cubic NaBa2RuO6 [Fm-3m] by PBEsol+DMFT → theoretical band gap 0.0 eV
triclinic Sc5SeS5 [P-1], (010) face, d_slab = 10.9 Å by PET-OMat-S (machine-learned potential) → specific surface energy 1.4 J m-2
orthorhombic WRuO4 [Cmmm], (100) face, d_slab = 10.2 Å by r²SCAN → specific surface energy 1.8 J m-2
monoclinic In5As2Sb3 [C2/m] by TM → theoretical band gap 0.0 eV [lab value: InAs0.4Sb0.6 (alloy, F-43m): optical gap 0.1 eV (298 K, approximate composition of gap minimum; may be raised by Moss-Burstein shift, optical absorption)]
CaCrP2O7 [P-1] by LDA (remark: not the ground state) → max. atomic spin moment m_s 3.978 μ_B
monoclinic titanium dibromide [C2/m], sheet, 2-layer stack by r2SCAN+D3(BJ) → electron affinity χ 4.2 eV
rhombohedral iron(III) sulfide [R-3c] by r²SCAN → density of electronic states g(E) within roughly 0.4 eV on either side of the Fermi level 0.698 states/eV per atom
Ta3W2Mo [Pm], neutral W vacancy (8-fold site), 36-atom cell, from the pure elements by GGA-PBEsol → energy of formation 4.2 eV
MAX-phase niobium gallium carbide by r2SCAN-L → density of electronic states g(E) within roughly 0.4 eV on either side of the Fermi level 0.410 states/eV per atom
tetragonal TiNb4C4 [I4/m] by r²SCAN → unit cell dimension a 7.019 Å, unit-cell parameter c 4.483 Å, crystal density 7.029 g/cm^3, average distance from each atom to its closest neighbor 2.094 Å, closest atom–atom distance 2.083 Å
monoclinic Pt2Pd2Sn [C2/m], (001) face, d_slab = 13.3 Å by r²SCAN → work function φ 5.1 eV
CeCo3B2 [P6/mmm], neutral Ce vacancy, 36-atom cell, from the pure elements by r²SCAN (remark: doubtful) → energy of formation 3.3 eV
tetragonal Na2PdH4 [I4/mmm], (101) face, d_slab = 12.3 Å by GGA-PBEsol → electron affinity χ 2.6 eV
tetragonal Ca2Ni4InSb3 [P-4m2], neutral Ca vacancy defect (Vac(Ca)), pure-element reservoirs, 30-atom supercell by LDA (remark: doubtful: it includes the strain energy of another functional's geometry) → energy of formation 3.9 eV
orthorhombic Mg2PtPd3 [Cmmm] by HISS → density of electronic states g(E) within roughly 0.4 eV on either side of the Fermi level 0.283 states/eV per atom
Hf2TaCo4Ge2Si2 [Imm2] by GGA-PBEsol → density of electronic states g(E) within roughly 0.4 eV on either side of the Fermi level 0.609 states/eV per atom, energy relative to the composition-weighted average of Ta3Co4Ge2Si2 and Hf3Co4Ge2Si2 in their Immm forms -13.79 meV per atom
trigonal Pd2Ge [P31m], substitutional In on the Ge site (In(Ge)) (site 1 of 2), site fraction 1/9 by PET-OMat-S (machine-learned potential) → substitution energy E_sub 0.8 eV
Fe2PtAl3 [P4/mmm] by GGA-PBEsol → density of electronic states g(E) within roughly 0.2 eV on either side of the Fermi level 0.733 states/eV per atom, spin polarisation in the vicinity of the Fermi level -42.47 %, polycrystalline shear modulus in the Voigt-Reuss-Hill approximation 86.15 GPa, Young's modulus (Voigt–Reuss–Hill average) 225.4 GPa, C11 242.6 GPa, C12 180.7 GPa
monoclinic ScRh2PtB [P2/m], substitutional Ag on the Pt site (Ag(Pt)), site fraction 1/6 by LDA (remark: doubtful: it includes the strain energy of another functional's geometry) → substitution energy E_sub 2.0 eV
monoclinic Sr2InSbO6 [P21/c], neutral Sr antisite on the Sb site (Sr(Sb)), 40 atoms per supercell by r²SCAN → theoretical largest spacing between adjacent energy levels near the Fermi level 2.671 eV, theoretical energy of the lowest unoccupied state relative to the highest occupied state 0.020 eV [lab value: Sr2InSbO6 (P21/c): optical gap 4.0 eV (roughly, leaving aside a weak absorption at lower energies, at room temperature, by diffuse reflectance, on a powder)]
ZnSiO3 [Pnma] by GGA-PBEsol → cell volume per atom 8 Å³/atom [lab value: ZnSiO3 (C2/c): volume 11.05 Å³/atom (diffraction)]
orthorhombic CaSn2O4 [Imma], substitutional As on the Sn site (As(Sn)) (2-fold site), dopant: As, 8.33% by HSE06 → theoretical largest spacing between adjacent energy levels near the Fermi level 1.786 eV, theoretical energy of the lowest unoccupied state relative to the highest occupied state 1.786 eV, total magnetization of the cell 1 μ_B, max. atomic spin moment m_s 0.203 μ_B
YBiO3 [R3c], Sb substituting for Bi, 1 in 6 by HSE06 → theoretical largest spacing between adjacent energy levels near the Fermi level 4.246 eV, theoretical energy of the lowest unoccupied state relative to the highest occupied state 4.246 eV [lab value: YBiO3 (defective fluorite-type cubic, Fm-3m): smallest direct gap 3.6 eV (film, spectroscopic ellipsometry and optical transmission)]
hexagonal Ta4SnC2As [P-6m2], substitutional W on the Ta site (W(Ta)) (site 1 of 2), site fraction 1/16 by HSE06 → density of electronic states g(E) within roughly 0.4 eV on either side of the Fermi level 0.324 states/eV per atom
orthorhombic CZTS [Pmn21] by HSE06 (remark: doubtful) → theoretical largest spacing between adjacent energy levels near the Fermi level 1.228 eV
rhombohedral Rb3Na2AuSb2 [R-3m], substitutional Si on the Sb site (Si(Sb)), site fraction 1/8 by HSE06 (remark: doubtful) → theoretical largest spacing between adjacent energy levels near the Fermi level 0.547 eV, theoretical energy of the lowest unoccupied state relative to the highest occupied state 0.547 eV
monoclinic molybdenum diarsenide [C2/m], (110) face, d_slab = 9.1 Å by PET-OMat-S (machine-learned potential) → specific surface energy 1.0 J m-2
tetragonal BaCuSe2 [P4/nmm] by GGA-PBEsol → theoretical band gap 0.0 eV
rhombohedral TaCoNiSi3 [R3m] by MACE-MPA-0 (machine-learned potential) → formation enthalpy -0.4 eV per atom
monoclinic Cu2Sb2Se5 [C2/m] by PBEsol+D3(BJ) (remark: doubtful: it includes the strain energy of another functional's geometry) → formation enthalpy -0.1 eV per atom
monoclinic BaSbAsP [C2] by HSE06 → theoretical band gap 0.0 eV
tetragonal ZrGaAl2 [P4/mmm], neutral Al vacancy defect (Vac(Al)), 32 atoms per supercell by TM → density of electronic states g(E) within roughly 0.4 eV on either side of the Fermi level 0.394 states/eV per atom